Calculated properties

Within DFT-LDA, TaMoN (space group P4/nmm) is found to have a V/N of 11.9 A^3/atom. In the lab, it shows a volume of 12.34 Å³/atom (diffraction).

Within DFT (r2SCAN), Zr3Zn3O (space group Fd-3m, no. 227) is found to have a V/N of 15.7 A^3/atom.